| Crystal | Symmetry | System | Theory | Remark | Theoretical min. direct gap [eV] | measured |
|---|---|---|---|---|---|---|
| Ag3 Br4 Li1 | C2/m, no. 12 | - | PBE0@PBE | - | 3.303 | - |
| LiNbO3-type lithium tantalate | - | (11$\bar{2}$0)-oriented surface, t$_{film}$ = 10.3 Å | DFT (PBEsol) | - | 3.497 | bulk LiTaO3 (R3c): smallest direct gap 4.9 eV (298 K) |
| Ba2SnPbO6 | I4/m | (100) surface, 8.9 Å film | PBE0@PBE | doubtful: differences from other cells or methods may come from unequal k-meshes, smearings or other settings | 2.481 | - |
| CaI2 | Pnnm | - | HSE06@PBE | - | 4.732 | - |
| HfS$_3$ (hafnium trisulfide) | P2$_1$/m, no. 11 | - | r2SCAN meta-GGA | - | 1.519 | HfS3 (monoclinic ZrSe3-type, P21/m): smallest direct gap 2.3 eV (nanostructure, UV-vis-NIR absorption) |
| As1 K1 Mg1 | P6$_3$mc, no. 186 | - | HSE06@PBE | - | 0.992 | - |
| c-boron phosphide | - | (110)-oriented surface, t$_{film}$ = 16.0 Å | DFT (PBEsol) | - | 1.388 | BP (F-43m): smallest direct gap 4.25 eV (film, photo- and electroreflectance) |
| Ga1 In1 O3 | R$\bar{3}$, no. 148 | (0001)-oriented surface, t$_{film}$ = 19.1 Å | WC | - | 1.477 | bulk Ga1 In1 O3 (β-Ga2O3 type, C2/m): band gap 3.3 eV (approximate) |
| InGaPAs | P3m1 | (11-20) surface, 4.1 Å film | HSE06@PBE | - | 2.569 | - |
| Cd2 Hg1 Se1 Te2 | I$\bar{4}$m2, no. 119 | - | HSEsol | - | 0.534 | - |
| chalcopyrite CdGeAs2 | I-42d | - | HSE06 hybrid DFT | - | 0.459 | band gap 0.53 eV (0 K) |
| gamma-cesium lead iodide | Pnma, no. 62 | (010)-oriented surface, t$_{film}$ = 4.9 Å | WC | - | 3.144 | - |